- CeSbTe [P4/nmm]: DFT (PBEsol) volume per atom 28 A^3/atom; vs experiment: CeSbTe (Pnma): volume = 30.15 Å³/atom (diffraction)
- NiCu2Al3 [No. 123]: DFT (PBEsol) volume per atom 12 A^3/atom
- Os2Sb2TeS [No. 2]: HSE06 hybrid DFT volume per atom 20 A^3/atom
- Ti2Ir2SiGe [No. 31]: r2SCAN meta-GGA volume per atom 15 A^3/atom